| formula | space group | case | method | result | experimental value |
|---|---|---|---|---|---|
| Li2PrSb2 | P-3m1 | - | r²SCAN+rVV10 | ΔHf -0.85 eV atom⁻¹ | - |
| indium thioiodide | P3m1 | - | DFT-HSE06 | calculated electronic band gap 0.70 eV | - |
| ZnCo(SeO3)2 | C2 | species: H2O | r²SCAN+U | energy liberated on incorporation of H2O 0.65 eV per molecule; first-step H2O uptake by mass 9.5 % | - |
| CrVO3 | R-3 | element: V | PBEsol+U+V | average linear-response Hubbard U 6.04 eV; average metal–ligand intersite Hubbard V from linear response 1.09 eV; d character of the VBM (PBEsol+U+V) 49 % | - |
| BaY2MgO5 | Immm | - | DFT-HSE06 | calculated min. direct gap 4.48 eV | - |
| CaPm4S4 | P3m1 | - | r²SCAN+rVV10 | atomic volume 25.1 Å^3/atom | - |
| Li2HfI6 | R3 | - | r²SCAN+rVV10 | atomic volume 34.0 Å^3/atom | - |
| AgSe3I | Pmna | - | r²SCAN+rVV10 | ΔHf -0.12 eV atom⁻¹ | - |
| La4Co2Cu5Si8 | P-42m | - | DFT-r2SCAN | atomic volume 17.7 Å^3/atom | - |
| Na2WTcO6 | P2_1/c | - | r²SCAN+U | calculated density 6.24 g/cm^3; ΔE vs. competing phases 31 meV/atom; density of states at the Fermi level 0.10 per eV per atom | - |
| KTlSe2 | R-3m | - | DFT-r2SCAN | atomic volume 29.0 Å^3/atom | - |
| ytterbium orthotantalate | C2/c | - | DFT-HSE06 | calculated min. direct gap 4.61 eV | - |
| LiGeIrO4 | Imma | start: r²SCAN | G0W0 from r²SCAN | minimum direct gap from r²SCAN-based G₀W₀ 4.09 eV; difference between the direct and fundamental band gaps (G0W0 from r2SCAN) 0.03 eV | - |
| LaWN3 | C2221 | - | DFT-HSE06 | calculated electronic band gap 2.49 eV | LaWN3 (R3c): band gap = 1.2 eV (powder) |
| GdTe2 | Cmcm | - | DFT-r2SCAN | ΔHf -1.36 eV atom⁻¹ | - |
| Cr3Ga | Pm-3n | - | DFT-PBE | magnetic moment 0.00 μ_B/atom | - |
| Ag3GeO4 | P-43n | - | DFT-r2SCAN | maximum local moment m_max 0.16 Bohr magnetons; magnetisation μ0M 0.11 T; absolute value of the spin polarization at EF 79 %; lowest energy among non-FM spin configurations, referenced to FM 10 meV per magnetic atom | - |
| NiIr2 | P4/mmm | - | DFT-r2SCAN | ΔHf 0.01 eV atom⁻¹ | - |
| Li5Cr2H13 | C2/m | - | DFT-PBEsol | calculated density 1.70 g/cm^3 | - |
| LuTeBr | P4/mmm | - | r²SCAN+rVV10 | calculated electronic band gap 0.69 eV | - |
| stannite CuZn2InS4 | I-42m | - | DFT-HSE06 | calculated min. direct gap 2.09 eV | - |
| RbBa2IO6 | Fm-3m | - | DFT-r2SCAN | calculated density 5.67 g/cm^3; ΔE vs. competing phases 76 meV/atom; atomization energy per atom 4.15 eV atom⁻¹ | - |
| rubidium hexafluorogermanate | P-3m1 | - | PBE0 | ΔHf -2.88 eV atom⁻¹ | - |
| Ca3B2O4F4 | C2 | - | r²SCAN+rVV10 | atomic volume 12.0 Å^3/atom | - |